Calculations on ordered Ta0.25Nb0.75C in Cmmm (lattice fixed to that of TaNb3N4) with DFT (PBE) yield an average DOS within approximately ±0.2 eV of the Fermi level of 0.331 states/eV per atom. Calculations on Ni2PdPtSi4 in Pm ([010] axis strained uniaxially by -0.75%) with DFT (PBE) yield a longest Pd–neighbour distance in the first coordination sphere of 2.832 Å and an average transverse strain of 0.295 %. Calculations on TiSi5C6 in P3m1 with hybrid DFT (HSE06) yield a computed direct band gap of 2.244 eV. With DFT-LDA, we obtain for IrPdSi2 in Pmm2 (remark: doubtful: it includes the strain energy of another functional's geometry) an E_f of -0.58 eV atom⁻¹. With DFT (PBEsol), we obtain for ordered Y3Sc0.5In0.5N4 in R-3m a hole conductivity effective mass (directional harmonic mean) of 0.641 m0. With MACE-MPA-0 (machine-learned potential), we obtain for CuFe in I41/amd a single-crystal elastic constant C44 of 89.70 GPa, a Poisson's ratio νH in the Hill approximation of 0.336, a vL (polycrystal) of 5.195 km/s, a transverse acoustic velocity vT in polycrystalline form of 2.585 km/s and a Debye temperature ΘD from the average sound velocity of 377.9 K. With TPSS, we obtain for ScPb2BiO6 in Fm-3m (on the lattice of ScPb2TaO6) a computed energy band gap of 2.46 eV. With DFT (PBEsol), we obtain for ordered Mg0.25Zn0.75Te in I-42m ([110] axis strained uniaxially by +0.8%) an E(ε) − E(0) of 0.285 meV atom⁻¹ and a uniaxial tensile stress (negative in compression) of 0.426 GPa. With MACE-MPA-0 (machine-learned potential), we obtain for NiPtRu2 in C2/m a lowest Γ-point phonon frequency excluding acoustic modes (imaginary reported as negative) of 90.81 cm⁻¹. Calculations on NiPtGeSi in P21/m (ε_biax = -2.25% in the (100) plane, all other strains zero) with DFT (PBE) yield a mean nearest-neighbor separation of 2.336 Å, a shortest Si–X distance (X in the first shell) of 2.262 Å and a longest Si–neighbour distance in the first coordination sphere of 2.449 Å. With DFT (r2SCAN), we obtain for GeSi3C3Sn in Pm ([001] axis strained uniaxially by +1.5%) a longest Si–neighbour distance in the first coordination sphere of 2.050 Å and an average transverse strain of -0.300 %. In experiments on unstrained NiPS3 (monoclinic layered honeycomb, C2/m), the ordered moment is 1.05 μB (for Ni, quoted from earlier experiment). With hybrid DFT (HSE06), we obtain for NiPS3 in C2/m (+3% uniaxial strain along [100]) (remark: not the ground state) a largest on-site spin moment of 1.491 Bohr magnetons. Experimentally, InN (P63mc) has a Vickers hardness of 11.2 GPa. With rev-vdW-DF2, we obtain for InN in F-43m a Voigt–Reuss–Hill shear modulus of 50.49 GPa, a Young's modulus E in the Hill approximation of 133.7 GPa, a total energy per atom referenced to the wurtzite (B4) structure of 8.60 meV atom⁻¹, a Poisson's ratio νH in the Hill approximation of 0.324, an empirical-model Hv of 7.624 GPa and a vL (polycrystal) of 5.357 km/s. Calculations on Ba2PbSnO6 in P4/mmm (-1.5% uniaxial strain along [100]) with DFT (PBEsol) yield a mean atomic volume of 14.8 Å3/atom. With DFT (PBE), we obtain for 8H-zinc sulfide ([0001] axis strained uniaxially by -1.5%) an average transverse strain of 0.359 %. Calculations on HfTaC in R3m with MS2 (remark: doubtful: it includes the strain energy of another functional's geometry) yield an E_f of -0.57 eV atom⁻¹.